{"formula": "orthorhombic TiGe", "sg": "Cmcm", "case": "at the lattice parameters of ZrGe", "xc": "DFT (PBEsol)", "density of states within about 0.2 eV of the Fermi level [states/eV per atom]": 0.687, "mean Fermi velocity [10⁵ m/s]": 2.469}
{"formula": "orthorhombic Sc₂SiAl", "sg": "Pmma", "case": "at the lattice parameters of Sc₂GaAl", "xc": "BEEF-vdW", "density of states within about 0.2 eV of the Fermi level [states/eV per atom]": 0.846}
{"formula": "orthorhombic SrCa₂Ga₄", "sg": "Immm", "case": "under biaxial strain of +3.6% in the (001) plane, other dimensions fixed", "xc": "DFT (r2SCAN)", "density of states within about 0.2 eV of the Fermi level [states/eV per atom]": 0.547, "energy relative to the unstrained cell [meV/atom]": 19.60, "mean in-plane stress, positive in tension [GPa]": 3.001}
{"formula": "tetragonal HfCoAl₅", "sg": "P4/mmm", "xc": "DFT (r2SCAN)", "density of states within about 0.2 eV of the Fermi level [states/eV per atom]": 0.313}
{"formula": "CrRu5", "sg": "Cmmm", "xc": "AM05", "density of states within about 0.2 eV of the Fermi level [states/eV per atom]": 1.201}
{"formula": "cubic ScAgPb", "sg": "F-43m", "xc": "DFT (LDA)", "density of states within about 0.2 eV of the Fermi level [states/eV per atom]": 0.148}
{"formula": "W2C", "sg": "P-31m", "xc": "LDA (VWN)", "density of states within about 0.2 eV of the Fermi level [states/eV per atom]": 0.578}
{"formula": "tetragonal YZrZnCd", "sg": "I4/mmm", "xc": "DFT (r2SCAN)", "density of states within about 0.2 eV of the Fermi level [states/eV per atom]": 0.837}
{"formula": "hexagonal Be₅Sc", "sg": "P6/mmm", "xc": "DFT (r2SCAN)", "density of states within about 0.2 eV of the Fermi level [states/eV per atom]": 0.257, "Drude plasma energy (mean over directions) [eV]": 5.433, "Drude plasma energy (in the basal plane) [eV]": 5.381, "Drude plasma energy (along c) [eV]": 5.534, "resistivity times mean free path, ρλ (mean over directions) [10⁻¹⁶ Ω m²]": 11.73, "resistivity times mean free path, ρλ (in the basal plane) [10⁻¹⁶ Ω m²]": 11.74}
{"formula": "orthorhombic ordered Sn₀.₂₅Si₀.₇₅", "sg": "Cmcm", "case": "under biaxial strain of -2.25% in the (100) plane, other dimensions fixed", "xc": "hybrid DFT (HSE06)", "density of states within about 0.2 eV of the Fermi level [states/eV per atom]": 0.145}
{"formula": "bcc tungsten", "xc": "DFT (PBEsol)", "density of states within about 0.2 eV of the Fermi level [states/eV per atom]": 0.464, "mean Fermi velocity [10⁵ m/s]": 8.192, "Drude plasma energy (mean over directions) [eV]": 7.818, "resistivity times mean free path, ρλ (mean over directions) [10⁻¹⁶ Ω m²]": 7.896, "observed": "plasma energy 6.2 eV (295 K, Drude fit); W (Im-3m): product of resistivity and mean free path 10.1 10⁻¹⁶ Ω m² (film, by Fuchs' model, Fuchs-Sondheimer fit of resistivity against thickness)"}
{"formula": "Ru2CuAl3", "sg": "Pm", "case": "on the lattice of Ag2CuAl3", "xc": "BEEF-vdW", "density of states within about 0.2 eV of the Fermi level [states/eV per atom]": 0.841}